crystal	symmetry	case	experiment	method	result
Nb3AsP2	Cm	Cm order with 25% unlike pairs	-	PBEsol	mass per unit volume 7.162 g/cc; mean distance to the closest neighbouring atom 2.528 Å; cell parameter a 11.86 Å; unit-cell parameter b 3.356 Å; length of lattice vector c 10.09 Å; β (conventional cell) 106.4 deg
ordered CdSe$_{0.25}$Te$_{0.75}$	R3m	-	-	PBEsol	mass per unit volume 5.770 g/cc; mean distance to the closest neighbouring atom 2.746 Å; cell parameter a 4.529 Å; length of lattice vector c 44.30 Å; shortest Cd–X distance (X any atom) 2.638 Å
Ge$_{11}$Pb$_5$	P3m1	-	-	r²SCAN	mass per unit volume 6.737 g/cc; mean distance to the closest neighbouring atom 2.585 Å; cell parameter a 4.283 Å; length of lattice vector c 28.47 Å; average of the 4 shortest interatomic distances from the Pb site 2.692 Å
cadmium chromium sulfide thiospinel	-	biaxial ε$_∥$ = -0.5%, (001) plane	unstrained CdCr2S4 (spinel, Fd-3m): density = 4.23 g/cm³ (experimental density)	PBE	mass per unit volume 4.193 g/cc; mean distance to the closest neighbouring atom 2.432 Å; minimum first-shell distance around Cr 2.419 Å; longest Cr–X distance (X = first-shell neighbor) 2.425 Å; lattice strain perpendicular to the (001) planes 0.605 %
MgS (magnesium sulfide)	P6$_3$mc	-	MgS (cubic, Fm-3m): density = 2.68 g/cm³ (theoretical density)	PBE	mass per unit volume 2.030 g/cc; mean distance to the closest neighbouring atom 2.463 Å; cell parameter a 4.037 Å; length of lattice vector c 13.07 Å; average of the 4 shortest interatomic distances from the Mg site 2.465 Å
Fe$_3$Ge	Pm$\bar{3}$m	-	a = 3.66 Å (cubic L1_2 (ε1))	PBEsol	mass per unit volume 8.663 g/cc; mean distance to the closest neighbouring atom 2.534 Å; cell parameter a 3.584 Å; average of the 12 shortest interatomic distances from the Ge site 2.534 Å
CsSnF3	Pm-3m	-	-	PBEsol	mass per unit volume 4.903 g/cc; mean distance to the closest neighbouring atom 2.550 Å; cell parameter a 4.710 Å; average of the 2 shortest interatomic distances from the F site 2.355 Å
MoN$_2$Nb	Pnnm	-	-	PBE	mass per unit volume 8.604 g/cc; mean distance to the closest neighbouring atom 2.201 Å
Cd$_3$HgSe$_2$Te$_2$	Pm	-	-	PBEsol	mass per unit volume 6.290 g/cc; mean distance to the closest neighbouring atom 2.688 Å; cell parameter a 7.303 Å; unit-cell parameter b 4.459 Å; length of lattice vector c 7.710 Å; β (conventional cell) 90.01 deg
Hg$_3$Sb	Fm$\bar{3}$m	-	-	PBEsol	mass per unit volume 12.48 g/cc; mean distance to the closest neighbouring atom 3.151 Å; cell parameter a 7.276 Å; average of the 8 shortest interatomic distances from the Hg site 3.151 Å
β-Mg3As2	P-3m1	-	a = 4.264, c = 6.738 Å (La2O3 type); Mg3As2 (phase not stated): density = 3.148 g/cm³ (298 K, cubic)	PBEsol	mass per unit volume 3.522 g/cc; mean distance to the closest neighbouring atom 2.665 Å; cell parameter a 4.260 Å; length of lattice vector c 6.684 Å; average of the 7 shortest interatomic distances from the As site 2.753 Å
Hg$_3$PSb	Pmm2	-	-	PBEsol	mass per unit volume 9.326 g/cc; mean distance to the closest neighbouring atom 2.718 Å; cell parameter a 4.347 Å; unit-cell parameter b 4.546 Å; length of lattice vector c 6.798 Å; mean distance between the Hg site and its first-shell neighbors 2.986 Å
O$_6$PbSr$_2$Ti	I4/m	-	-	PBEsol	mass per unit volume 6.649 g/cc; mean distance to the closest neighbouring atom 2.100 Å; cell parameter a 5.655 Å; length of lattice vector c 8.220 Å; shortest Pb–X distance (X any atom) 2.144 Å
CHfN$_4$Ti$_4$	Imm2	-	-	PBEsol	mass per unit volume 7.351 g/cc; mean distance to the closest neighbouring atom 2.120 Å; cell parameter a 3.040 Å; unit-cell parameter b 4.295 Å; length of lattice vector c 15.15 Å; average of the 6 shortest interatomic distances from the Ti site 2.142 Å
MoNiPt	Imm2	-	-	PBEsol	mass per unit volume 14.37 g/cc; mean distance to the closest neighbouring atom 2.620 Å; cell parameter a 2.697 Å; unit-cell parameter b 3.756 Å; length of lattice vector c 7.981 Å; average of the 12 shortest interatomic distances from the Mo site 2.670 Å
N$_6$Ti$_3$VW$_2$	Amm2	-	-	r²SCAN	mass per unit volume 9.359 g/cc; mean distance to the closest neighbouring atom 2.108 Å; cell parameter a 5.355 Å; unit-cell parameter b 2.871 Å; length of lattice vector c 14.92 Å; average of the 6 shortest interatomic distances from the W site 2.127 Å
C$_3$Ta$_2$Zr	P$\bar{3}$m1	-	-	r²SCAN	mass per unit volume 11.56 g/cc; mean distance to the closest neighbouring atom 2.254 Å; cell parameter a 3.207 Å; length of lattice vector c 15.78 Å; average of the 6 shortest interatomic distances from the Zr site 2.327 Å
MgCd3Cu2O6	P3m1	-	-	PBEsol	mass per unit volume 6.016 g/cc; mean distance to the closest neighbouring atom 2.050 Å; cell parameter a 3.542 Å; length of lattice vector c 14.85 Å; average of the 4 shortest interatomic distances from the Cu site 2.023 Å
Ag$_2$MgPb	P6$_3$/mmc	-	-	r²SCAN	mass per unit volume 8.285 g/cc; mean distance to the closest neighbouring atom 2.830 Å; cell parameter a 4.914 Å; length of lattice vector c 8.573 Å; average of the 11 shortest interatomic distances from the Ag site 3.117 Å
ilmenite-type potassium metaantimonate	-	-	a = 5.361, c = 18.211 Å (diffraction)	PBE	mass per unit volume 4.299 g/cc; mean distance to the closest neighbouring atom 2.149 Å; cell parameter a 5.489 Å; length of lattice vector c 18.55 Å; average of the 3 shortest interatomic distances from the K site 2.613 Å
HfSiO4	F-43m	-2.25% biaxial strain in the (001) plane	unstrained HfSiO4 (hafnon, zircon type, I41/amd): density = 6.976 g/cm³ (from X-ray cell)	PBE	mass per unit volume 3.246 g/cc; mean distance to the closest neighbouring atom 1.679 Å; minimum first-shell distance around Hf 1.930 Å; longest Hf–X distance (X = first-shell neighbor) 1.930 Å; lattice strain perpendicular to the (001) planes 3.405 %
InN$_3$Sc$_2$	Immm	-	-	PBE	mass per unit volume 5.667 g/cc; mean distance to the closest neighbouring atom 2.248 Å; cell parameter a 3.253 Å; unit-cell parameter b 4.588 Å; length of lattice vector c 9.687 Å; average of the 6 shortest interatomic distances from the In site 2.336 Å
Ga3AlN4	P3m1	-	-	PBEsol	mass per unit volume 5.444 g/cc; mean distance to the closest neighbouring atom 1.925 Å; cell parameter a 3.164 Å; length of lattice vector c 10.28 Å; average of the 4 shortest interatomic distances from the Ga site 1.942 Å
CdAl	Fd-3m	-	-	PBEsol	mass per unit volume 5.855 g/cc; mean distance to the closest neighbouring atom 2.950 Å; cell parameter a 6.813 Å; average of the 8 shortest interatomic distances from the Cd site 2.950 Å